{"compound": "In2CTe", "space_group": "R3m", "system": "(11-20)-oriented surface, 4.0 Å slab", "method": "PET-OMAD-S+D3(BJ) (machine-learned potential)", "surface energy σ [J/m^2]": 0.73}
{"compound": "SrCaBa2Zr4O12", "space_group": "I4/mmm", "method": "revPBE", "remark": "doubtful: it includes the strain energy of another functional's geometry", "enthalpy of formation [eV/atom]": -3.07}
{"compound": "CdSnO3 (cadmium metastannate)", "space_group": "C2/m", "system": "(001)-oriented surface, 21.6 Å slab", "method": "DFT-PBEsol", "calculated minimum direct band gap [eV]": 0.770, "lab value": "bulk CdSnO3 (Pnma): band gap = 3.0 eV (powder)"}
{"compound": "cobalt nickel silicide (CoNiSi4)", "space_group": "P4/mmm", "system": "(101)-oriented surface, 6.2 Å slab", "method": "DFT-PBE", "remark": "doubtful: it includes the strain energy of another functional's geometry", "surface energy σ [J/m^2]": 1.24}